First-principles data

Formula; Space group; System; Functional; Remark; Result; measured
Nb2HfBa3O9; P4/mmm; neutral Vac_Ba (site 2 of 2), 30-atom cell, from the pure elements; PBEsol; -; energy of formation 3.31 eV; -
Al2GaScN4; Pm; neutral N_i, 32-atom cell, from the pure elements; MACE-MPA-0 (machine-learned potential); -; energy of formation 2.21 eV; -
Nb3ZrC2N2(11-20) surface; P3m1; 6.1 Å film; r2SCAN; doubtful: it includes the strain energy of another functional's geometry; specific surface energy 2.96 J m-2; -
W4Ge3Si5; Amm2; Sn_Ge (site 2 of 3), 1 in 6; LDA; doubtful: it includes the strain energy of another functional's geometry; substitutional energy 1.13 eV; -
AuNa2Sb; Cmcm; -; PBE; -; "lattice constant a 9.375 angstrom; b-axis length 7.513 angstrom; c lattice constant 6.004 angstrom; ρ_calc 5.728 g/cc; avg. NN distance rNN 2.931 angstrom; average bond length from Sb to its 2 closest atoms 2.695 angstrom"; a = 9.279 Å (on the paper's own axes)
TiHfS2Se2; Pm; -; LDA; doubtful; density of electronic states g(E) within roughly 0.4 eV on either side of the Fermi level 0.194 states/eV per atom; -
hcp Ag; P6_3/mmc; -; PBEsol; -; density of electronic states g(E) within roughly 0.2 eV on either side of the Fermi level 0.296 states/eV per atom; -
AlGaNP(11-20) surface; P3m1; 6.9 Å film; r2SCAN; doubtful: it includes the strain energy of another functional's geometry; specific surface energy 0.40 J m-2; -
FeCrAs2(010) surface; Pmc2_1; 18.1 Å film; PBEsol; -; "density of electronic states g(E) within roughly 0.2 eV on either side of the Fermi level 0.708 states/eV per atom; spin polarization near the Fermi level -27.10 %; largest local spin magnetic moment μ_spin 2.069 μB"; -
Cu3Se2; Cmm2; I_Se (8-fold site), 1 in 12; PBEsol; -; substitutional energy 0.28 eV; -
InAlGaScO6; R3; -; r2SCAN; -; "lattice constant a 5.159 angstrom; c lattice constant 13.54 angstrom"; -
HfGeO4; Cmmm; -; PBE; -; "computed largest spacing between adjacent energy levels near the Fermi level 1.505 eV; computed energy gap between occupied and unoccupied states 1.505 eV"; -
Sb4Se3Te3; Pm; 2D form, 2 layers; HSE06; doubtful; CBM depth below vacuum 4.81 eV; -
Cd2MgSeTe2; P3m1; -; HSE06@PBE; -; computed band gap Eg 1.56 eV; -
Ga2PAs; Cm; neutral Vac_As (site 1 of 2), 32-atom cell, from the pure elements; r2SCAN; -; energy of formation 3.87 eV; -
PdPt2IrSi4; Pm; -; PBE; -; density of electronic states g(E) within roughly 0.4 eV on either side of the Fermi level 0.236 states/eV per atom; -